DFT results

Crystal; Space group; Theory; Remark; Mean atomic volume [Å³/atom]; experiment
In2GaAlSb4; Pmm2; RPBE; -; 34; -
ordered Ge0.5Si2.5N4; Pm; MACE-MPA-0 (machine-learned potential); -; 11; -
Sc2Ni2Sn; P4/mbm; MACE-MPA-0 (machine-learned potential); -; 17; volume = 17.00 Å³/atom (diffraction)
Mg3ZnO4; R-3m; DFT (PBE); -; 10; -
InAl3Sb4; Pmm2; DFT (PBEsol); -; 31; -
InGaPSb; Pm; DFT (PBEsol); -; 27; -
LuScSiGeO7; P1; MACE-MPA-0 (machine-learned potential); -; 13; -
diamond-cubic germanium; -; DFT (PBE); -; 24; volume = 22.63 Å³/atom (diffraction)
Janus SnSSe; P3m1; PBEsol+D3; -; 23; -
ScBiO2Se; Cmcm; DFT (PBE); -; 17; -
Bi2Pd; I4/mmm; PET-OMat-S (machine-learned potential); -; 26; volume = 24.46 Å³/atom (diffraction)
ordered Ge0.5Si0.5O2; C2; DFT (PBEsol); -; 16; -
ordered PbSe0.5S0.5; P4/mmm; DFT (PBE); -; 29; -
SbGa2AlP4; C2; PET-OMAD-S (machine-learned potential); -; 21; -
AuPtAg; C2/c; DFT (PBEsol); -; 16; -
In4Ga2ScAlN8; C2; GFN1-xTB (tight binding); -; 14; -
HfTiGe2Si2; F222; DFT (PBEsol); -; 16; -
AlZr2N MAX phase; -; DFT (PBEsol); -; 16; -
ordered Cd0.5Zn0.5Se; P-4m2; DFT (PBEsol); -; 25; -
silica (SiO2); Pna2_1; non-SCC DFTB (tight binding); -; 14; SiO2 (P3221): volume = 12.54 Å³/atom (diffraction)
NbHf4C3N2; Imm2; PET-OMAD-S (machine-learned potential); -; 12; -
SrCu2N2; P2/m; DFT (PBE); -; 15; -
zinc-blende indium phosphide; F-43m; PBE+D3(BJ); -; 26; volume = 25.03 Å³/atom (diffraction)
monoclinic GaAlO3; C2/m; DFT (PBE); -; 10; -
ordered Sn0.25Si0.75C; P3m1; DFT (PBEsol); -; 12; -
Ni2Co2W3Mn; Fmm2; MACE-MPA-0 (machine-learned potential); -; 13; -
lutetium chloride (LuCl3); C2/m; PBE+D3(BJ); -; 29; -
AlCoFe2; P4/mmm; EAM (force field); doubtful: it relaxed to a cell whose proportions differ from the given one's by over 8%; 12; -
PbSiGe6; Amm2; DFT-LDA; -; 24; -
CdPO3; R3; SevenNet-0+D3(BJ) (machine-learned potential); -; 17; -
ordered Sb2Se0.25S2.75; Pm; PBE+D3(BJ); -; 24; -
hexagonal close-packed magnesium; -; PET-OMat-S (machine-learned potential); -; 23; volume = 23.79 Å³/atom (diffraction)